r2SCAN meta-GGA predicts that MgSc2SiSe6 (space group R-3) has a mean atomic volume of 22.8 Å3/atom.

r2SCAN meta-GGA gives the Ni-Pt-Sn compound Ni7PtSn8 (space group P-3m1) (-1.5% uniaxial strain parallel to [1-100]) a mean atomic volume of 17.4 Å3/atom.

r2SCAN meta-GGA gives SnSbSe2 (space group P21/m) (-0.5% biaxial strain in the (001) plane) a mean atomic volume of 29.0 Å3/atom.

MS1 predicts that B1 vanadium carbide has a mean atomic volume of 8.9 Å3/atom. As measured, it has a volume of 9.14 Å³/atom (diffraction).

DFT (PBEsol) predicts that the Mo-Pt compound MoPt2 (space group Immm) has a mean atomic volume of 14.9 Å3/atom. Measurements on it find a volume of 15.06 Å³/atom (diffraction).

DFT-LDA predicts that stannite-type Cu2HgGeS4 ((100)-plane biaxial strain: +2%) has a mean atomic volume of 19.1 Å3/atom. Experimentally, unstrained Cu2HgGeS4 (I-42m) has a volume of 19.84 Å³/atom (diffraction).

MACE-MPA-0 (machine-learned potential) gives cerium ruthenium bismuth oxide (CeRuBiO) (space group P4/nmm) a mean atomic volume of 19.5 Å3/atom.

HSE06 hybrid DFT gives Li2CaPbCl6 (space group R3) (+3% uniaxial strain along [0001]) a mean atomic volume of 25.1 Å3/atom.

HSE06 hybrid DFT gives the Ag-Zn compound AgZn5 (space group P-62m) a mean atomic volume of 15.2 Å3/atom.

TM gives the Mo-Ir-Ni compound MoIrNi (space group P21/m) a mean atomic volume of 13.3 Å3/atom.

r²SCAN+SOC gives Sc8AsP3Se4 (space group R-3m) a mean atomic volume of 19.8 Å3/atom.

DFT (PBEsol) predicts that magnesium beryllium zinc sulfide (MgBe2Zn2S5) (space group R3m) ((10-10)-plane biaxial strain: -1%) has a mean atomic volume of 17.6 Å3/atom.

DFT (PBEsol) gives palladium copper germanide (Pd4Cu3Ge) (space group I4/mmm) ((001)-plane biaxial strain: +2.4%) a mean atomic volume of 13.6 Å3/atom.

vdW-DF-cx gives HgI (space group I4/mmm) (-1% biaxial strain in the (001) plane) (remark: doubtful: it relaxed to a cell whose proportions differ from the given one's by over 8%) a mean atomic volume of 32.8 Å3/atom. Experimentally, unstrained HgI (I4/mmm) has a volume of 35.39 Å³/atom (diffraction).

HISS gives magnesium cadmium germanide (MgCdGe) (space group F-43m) a mean atomic volume of 21.8 Å3/atom.

SCAN gives ScAl3B2N6 (space group P3m1) (external pressure of 10 GPa) a mean atomic volume of 9.1 Å3/atom.